Crystal  Space group  Case  expt.  Functional  Remark  Result
Ir2RhP3I5Cl  #8  -  -  r²SCAN+D3(BJ)  -  cell volume per atom 24.9 Å^3/atom
Ti6MoWCo4  #139  -  -  r2SCAN  without LO-TO splitting  highest optical phonon frequency at Γ 325 cm-1
rhombohedral potassium metaniobate  -  uniaxially strained by +0.75% along [1-100]  -  r2SCAN  doubtful: the cells may differ in a second way, such as a distortion that only some of them made, so their differences needn't come from the stated change  ΔE vs. the undeformed cell 0.051 meV per atom; uniaxial stress (tension positive) 0.346 GPa
PtGe (platinum monogermanide)  #129  -  PtGe (Pnma): formation enthalpy = -91 kJ/mol (by direct synthesis calorimetry)  BLYP  -  enthalpy of formation -0.30 eV/atom